Simulation summary

crystal & space group & experimental value & theory & average volume per atom [Å3/atom] \\
\hline
Mg$_3$BePo$_4$ & No. 215 & - & DFT-PBEsol & 33 \\
ordered In$_{0.6}$Ga$_{0.4}$As$_{0.6}$Sb$_{0.4}$ & No. 44 & - & DFT (r2SCAN) & 29 \\
Fe$_5$Sb$_4$ & No. 87 & - & DFT-PBEsol & 17 \\
Yb$_2$Co$_3$NiSi$_4$ & No. 21 & - & DFT (r2SCAN) & 14 \\
scheelite-type yttrium vanadate & No. 88 & YVO4 (I41/amd): volume 13.28 Å³/atom (diffraction) & PET-MAD-S 1.6 (machine-learned potential) & 12 \\
YRhSb & F-43m & - & DFT (r2SCAN) & 23 \\
LaReIn$_5$ & No. 123 & - & SevenNet-0 (machine-learned potential) & 25 \\
Ca$_4$PoTe$_3$ & No. 221 & - & hybrid DFT (HSE06) & 33 \\
MoSiGe & No. 107 & - & PET-MAD-S 1.6 (machine-learned potential) & 14 \\
Ti$_4$TaMo$_3$C$_6$ & No. 1 & - & hybrid DFT (HSE06) & 11 \\
Mg$_4$Pt$_2$PdAu & No. 166 & - & PET-OMat-S (machine-learned potential) & 16 \\
CdSnO$_3$ (cadmium metastannate) & No. 167 & - & MACE-MPA-0 (machine-learned potential) & 13 \\
ordered PbCdSn$_2$Te$_{0.5}$S$_{3.5}$ & No. 8 & - & PET-OMat-S (machine-learned potential) & 27 \\
Nb3Cu & Pm-3n & - & hybrid DFT (HSE06) & 17 \\
Sr2Pd2Al & Fdd2 & volume 24.52 Å³/atom (293 K, diffraction) & DFT (r2SCAN) & 25 \\
Cu$_3$Si (tricopper silicide) & No. 194 & - & DFT (r2SCAN) & 12 \\
TmZnSn2 & P4/nmm & - & DFT (r2SCAN) & 23 \\
PdAu$_4$In & No. 12 & - & PET-MAD-S 1.6 (machine-learned potential) & 18 \\
TiNb$_3$ & No. 225 & - & DFT-PBEsol & 17 \\
Na$_3$Ba$_2$SrAsSb$_2$ & No. 38 & - & DFT-PBEsol & 32 \\
Mg$_3$H$_4$Si$_2$O$_9$ & No. 157 & volume 9.94 Å³/atom (diffraction) & r2SCAN+D3(BJ) & 10 \\
Ta$_2$NbVO$_{10}$ & No. 6 & - & DFT (r2SCAN) & 16 \\
ordered Cs$_2$PbCl$_2$I$_{1.5}$Br$_{0.5}$ & No. 38 & - & PET-MAD-S 1.6 (machine-learned potential) & 44 \\
Ta (elemental tantalum) & No. 223 & Ta (P-421m): volume 18.41 Å³/atom (diffraction) & PET-OMAD-S (machine-learned potential) & 18 \\
Ti$_2$HfIr$_2$CoAl$_2$ & No. 115 & - & DFT-PBEsol & 15 \\
Ti3Ta & Imm2 & - & DFT (r2SCAN) & 17 \\
SrIrCoO$_6$ & No. 149 & - & DFT-PBEsol & 13 \\
BaLaGeSn & No. 38 & - & r2SCAN+D3(BJ) & 32 \\
LaNi$_2$SbC & No. 63 & - & DFT-PBEsol & 16 \\
As$_4$O$_2$SeS$_3$ & No. 8 & - & r2SCAN+D3(BJ) & 19 \\
Na$_2$IrO$_4$ & No. 12 & - & DFT (r2SCAN) & 12 \\
InBiS2 & R-3m & - & MACE-MPA-0 (machine-learned potential) & 26 \\